Within HSE, anti-CdCl2-type cesium oxide in R-3m is found to have a calculated smallest valence-to-conduction band separation at the same k-point of 2.92 eV. As measured, it has a smallest direct gap of 2.2 eV (powder, 4.2 K, optical absorption).
Within r²SCAN, BaPb2F6 in I4/mmm is found to have a calculated band-gap energy of 4.6 eV.